{"formula": "crednerite MnCuO2", "case": "-0.75% [010] uniaxial strain", "xc": "DFT (PBE)", "maximum site-projected spin moment [Bohr magnetons]": 3.629, "lab value": "MnCuO2 (C2/m): ordered moment = 3.03 μB (for Mn, roughly, at 4 K, by neutron diffraction, on a powder)"}